DFT results

Hg2Mn3O8 (C2/m, monoclinic)
functional: a Pourbaix diagram (r2SCAN+U, with tabulated energies of ions and oxides)
worst-case fractional loss of atoms except O and H by dissolution or volatilisation at pH 14 for potentials from 0.6 to 1.5 V: 100 %
volume of oxygen-bearing solid products relative to the original volume at the maximum Pourbaix decomposition energy (pH 14, 0.6 to 1.5 V): 0.70
highest energy above the Pourbaix hull at pH 14 for potentials from 0.6 to 1.5 V: 0.20 eV atom⁻¹